Computed values

## C40 niobium digermanide, spin-orbit: if heavy
r2SCAN meta-GGA results
phonon-limited resistivity at room temperature along the most conductive direction (r2SCAN, with any spin-orbit correction): 46.87 μΩ·cm
resistivity anisotropy ρ$_{max}$/ρ$_{min}$ (r2SCAN, with any spin-orbit correction): 1.37
phonon-limited resistivity at 77 K from the Ziman formula (r2SCAN, including any spin-orbit correction): 7.36 μΩ·cm
relative increase in electron-phonon resistivity with temperature at room temperature in r²SCAN (spin-orbit correction included, if any): 0.372 % per K
r2SCAN Drude scattering time τ of electrons at room temperature, including any SOC correction: 7.2 fs
Drude plasma energy at the r2SCAN level, with any correction for the spin-orbit interaction: 3.45 eV

## LuBiO3 (space group R-3), carriers: electrons
PBEsol, with HSE06's band energies results
electron mobility along the highest-mobility axis (full matrix elements): 49 cm²/(V s)
μ$_e$ ⊥ c (tetragonal, trigonal or hexagonal): 16 cm²/(V s)
electron mobility along the c axis: 49 cm²/(V s)
electron weighted mobility μ$_w$ (mobility × DOS mass^(3/2)): 29 cm²/(V s)
electron momentum relaxation time: 13 fs
n-type Seebeck coefficient magnitude predicted by that model for 10¹⁸ carriers/cm³: 440 uV/K

## magnesium orthovanadate(131) (space group No. 64)
r2SCAN meta-GGA results
surface energy per unit area: 0.96 J/m²

## scandium molybdenum carbide ScMoC$_2$ (space group No. 166)
r2SCAN meta-GGA results
B$_0$: 257 GPa

## Al$_2$CaGe$_2$As$_2$ (space group No. 166)
r2SCAN+rVV10 results
heat of formation: -0.62 eV per atom

## Sc3O2S2 (space group R-3m), spin-orbit: if heavy
linear response in r2SCAN results
total EPC strength: 0.99

## Cu2AuGa8 (space group P4/mmm)
r2SCAN meta-GGA results
volume per atom: 17.4 A^3/atom

## In$_7$Cu$_3$TlTe$_{12}$I (space group No. 146)
r2SCAN+rVV10 results
B$_0$: 27 GPa

## CuAl3 (space group P4/mmm)
r2SCAN with the coupling to phonons results
r2SCAN Sommerfeld coefficient: 3.56 mJ/(mol K²)

## magnesium indium selenide MgIn$_4$Se$_7$ (space group No. 4)
HSEsol results
net magnetic moment μ: 0.00 Bohr magnetons per atom

## W$_3$Mg$_3$Si$_4$O$_{10}$S$_6$F$_2$ (space group No. 8)
r2SCAN+rVV10 results
mean sound velocity (Debye average): 2.62 km s⁻¹
maximum speed of sound in any direction: 7.65 km s⁻¹
minimum sound velocity over all directions: 1.60 km s⁻¹
polycrystalline acoustic impedance: 24.4 MRayl
Cahill's glass limit of the phonon thermal conductivity at room temperature: 0.94 W/m-K

## GeB$_2$As$_4$O$_{11}$(201) (space group No. 5)
r2SCAN meta-GGA results
surface energy per unit area: 0.43 J/m²

## vanadium fluoride V$_{15}$F$_{32}$ (space group No. 2)
r2SCAN meta-GGA results
G: 47 GPa
elastic modulus (E): 124 GPa

## GaGe2SbTe6 (space group R3)
r2SCAN+rVV10 results
heat of formation: -0.14 eV per atom

## yttrium aluminum hydride Y$_3$AlH (space group No. 221)
r2SCAN meta-GGA results
density: 4.44 g/cm³
formation energy ΔE$_{cp}$ relative to the most competing phases: 121 meV/atom
crystal binding energy relative to isolated atoms: 3.98 eV per atom
total DOS at the Fermi energy: 0.56 per eV per atom

## barium tritelluride (space group No. 113)
r2SCAN meta-GGA results
net magnetic moment μ: 0.00 Bohr magnetons per atom

## barium tin oxide Ba$_3$Sn$_2$O$_6$ (space group No. 161)
HSE06 hybrid DFT results
net magnetic moment μ: 0.00 Bohr magnetons per atom

## BeLa$_2$GeO$_6$ (space group No. 5)
HSE06 hybrid DFT results
calculated band gap: 5.55 eV

## LaRh3O6 (space group Pnma)
r2SCAN meta-GGA results
net magnetic moment μ: 0.00 Bohr magnetons per atom

## GaMgSiN$_3$ (space group No. 9)
r2SCAN meta-GGA results
ε$_{inf}$: 4.47
lowest optical phonon frequency at Γ: 184 cm⁻¹
frequency of the highest optical mode at the Γ point (LO–TO splitting included): 1003 cm⁻¹
mean infrared-active phonon frequency: 493 cm⁻¹

## scandium platinum silicide ScPt$_2$Si (space group No. 63)
anisotropic Eliashberg theory in r2SCAN results
r2SCAN superconducting critical temperature from the anisotropic Eliashberg equations: 0.2 K

## titanium vanadium molybdenum carbide Ti$_3$VMoC$_5$ (space group No. 160)
r2SCAN meta-GGA results
r2SCAN electron-phonon resistivity at room temperature in the lowest-resistivity direction: 47.33 μΩ·cm
ratio of the largest to the smallest principal resistivity calculated with r2SCAN: 1.91
ρ$_{ph}$(77 K) from Ziman's formula with r2SCAN: 6.16 μΩ·cm
temperature coefficient of resistivity (TCR) due to electron-phonon scattering at room temperature, calculated with r2SCAN: 0.424 % per K
τ$_{Drude}$ (300 K, r2SCAN): 6.6 fs
unscreened plasma frequency ω$_p$ from the r²SCAN functional: 3.64 eV

## Fe2Pd (space group I4/mmm)
r2SCAN meta-GGA results
net magnetic moment μ: 2.12 Bohr magnetons per atom

## SrAg$_4$Au intermetallic (space group No. 187)
r2SCAN meta-GGA results
G: 27 GPa
elastic modulus (E): 73 GPa

## (NO)(PF5)(PF6) (space group P1)
r2SCAN+rVV10 results
net magnetic moment μ: 0.00 Bohr magnetons per atom

## monoclinic niobium(IV) telluride
r2SCAN+rVV10 results
degree of current spin polarization (negative when minority-spin dominated): 0.00 %
Fermi velocity (RMS average): 3.52 10⁵ m/s
smallest unscreened plasma frequency for any polarisation direction: 1.19 eV
ρλ: 42.9 10⁻¹⁶ Ω m²
ρλ along the best axis: 21.8 10⁻¹⁶ Ω m²
ρλ figure of merit along the least favorable axis: 104.8 10⁻¹⁶ Ω m²

## rhodium hydride RhH$_3$ (space group No. 63), (010) face
r2SCAN+rVV10 results
WF: 5.36 eV

## Au$_2$Hg intermetallic (space group No. 71), (121) face
r2SCAN+rVV10 results
surface energy per unit area: 0.92 J/m²

## RhPt intermetallic (space group No. 166), (01$\bar{1}$2) face
r2SCAN meta-GGA results
WF: 5.47 eV

## SiO2 (space group I-42d)
r2SCAN meta-GGA results
maximum phonon frequency ω$_{max}$ at the Gamma point (no NAC): 1211 cm⁻¹
strength of the most intense infrared absorption line from 770 to 1250 cm⁻¹, normalised to the whole-spectrum total: 27 %
I$_{IR}$ of the most intense line in the range 770–1250 cm⁻¹: 747 km/mol per formula unit
ΣI_IR/V (770–1250 cm⁻¹): 60.68 km/mol per Å³
wavenumber of the most intense infrared band in the 770–1250 cm⁻¹ region: 1071 cm⁻¹
experiment: SiO2 (P42/mnm): highest zone-centre phonon 966.2 cm⁻¹ (Raman)

## RhLaTeO$_6$ (space group No. 149), temperature: 300
Boltzmann equation in PET-MAD, on a structure that the potential relaxed and DFT didn't results
MLIP-BTE ⟨κ$_{lat}$⟩ at room temperature: 6.04 W/m-K
MLIP-BTE lattice thermal conductivity κ$_L$ in the best-conducting direction at room temperature: 6.62 W/m-K
lowest directional lattice thermal conductivity at room temperature from the Boltzmann transport equation with a machine-learning interatomic potential: 4.89 W/m-K
ratio of maximum to minimum directional lattice thermal conductivity at room temperature from the Boltzmann transport equation with a machine learning interatomic potential: 1.35
mean lattice contribution to the thermal conductivity at room temperature with all elements monoisotopic (Boltzmann equation, machine-learnt potential): 6.07 W/m-K
proportion of lattice thermal conductivity due to interband phonon tunnelling at room temperature (Boltzmann transport, machine-learned interatomic potential): 3.04 %

## ordered Ga$_{0.25}$Al$_{0.75}$As (space group No. 121)
r2SCAN meta-GGA results
κ$_{lat}$ along the a axis at room temperature from the phonon Boltzmann equation in r2SCAN: 47.85 W/m-K
b-axis κ$_l$ at room temperature obtained by solving the BTE with the r²SCAN functional: 47.85 W/m-K
phonon thermal conductivity along the c axis at room temperature from r2SCAN Boltzmann transport calculations: 46.19 W/m-K
phonon MFP at 50% of cumulative κ$_L$ at room temperature from the Boltzmann transport equation with r2SCAN: 362.2 nm
average lattice thermal conductivity κ$_L$ at room temperature without isotope scattering (Boltzmann transport equation, r2SCAN): 48.00 W/m-K
four-phonon (4ph) share of scattering among the phonons responsible for heat transport at room temperature from the Peierls–Boltzmann equation in r2SCAN: 10.0 %